DFT results

rev-vdW-DF2 gives langbeinite-type Tl2Cd2S3O12 a volume of 14.8 Å³/atom. In experiments on it, the volume is 14.69 Å³/atom (diffraction).